Computed values

* ordered Cd0.2Zn0.8S0.6Se0.4 (#160): GGA-PBEsol bulk elastic modulus 68 GPa
* MoN2 (#194), -2.4% axial strain in the [11-20] direction: GGA-PBEsol (remark: without LO-TO splitting) ω_max(Γ) 1149 1/cm
* Ta2Si (#140), +3% (001) biaxial strain, out-of-plane dimension fixed: HSE (remark: without LO-TO splitting) ω_max(Γ) 426 1/cm
* PdCaTe (#187): rev-vdW-DF2 Debye temperature Θ_D from the average sound velocity 173.8 K
* AlPd2Ta (#123), (001)-plane biaxial strain: -1%: GGA-PBEsol (remark: without LO-TO splitting) ω_max(Γ) 308 1/cm
* ordered In0.25Ga0.75Sb (#38): PET-OMAD-S+D3(BJ) (machine-learned potential) (remark: without LO-TO splitting) ω_max(Γ) 218 1/cm
* ordered HgGa0.5Al0.5 (#12): HSE mean atomic volume 21 Å^3/atom
* monoclinic NbAlO4 (#12), (001)-plane biaxial strain: +1%: GGA-PBEsol frequency of the lowest Γ-point optical mode (negative values denote imaginary frequencies) 113.7 1/cm, mean clamped-ion dielectric constant 4.205, direction-averaged n(0) 2.050
* ordered In0.375Ga0.375Al0.25Sb (#160): GGA-PBEsol mean atomic volume 31 Å^3/atom
* HfTiMo2 (Fm-3m): r²SCAN (remark: doubtful) intrinsic resistivity at 300 K 34 micro-ohm cm
* half-Heusler TiPtGe (F-43m), +2% uniaxial strain along [001]: GGA-PBEsol frequency of the lowest Γ-point optical mode (negative values denote imaginary frequencies) 194.4 1/cm
* ScPt6Al (P4/mmm): r²SCAN enthalpy of formation -0.9 eV/atom
* M'-TaLuO4, (100)-plane biaxial strain: -2.4%: HSE06+BSE (remark: doubtful) E_b (lowest direct exciton) 0.941 eV, photon energy of the first optically allowed exciton resonance 5.176 eV, BSE refractive index at 589 nm 2.217
* SrSe2 (C2/c): HSE mean atomic volume 29 Å^3/atom
* Sn2Au (#58), (010)-plane biaxial strain: +4.5%: BEEF-vdW (remark: doubtful: it relaxed to a cell whose proportions differ from the given one's by over 8%) mean atomic volume 28 Å^3/atom; vs measured: unstrained Sn2Au (Pbca): volume = 23.88 Å³/atom (diffraction)
* SnZnNa2SeS3 (#8): r²SCAN (remark: doubtful) harmonic average of the effective mass of holes over crystal directions 1.351 m0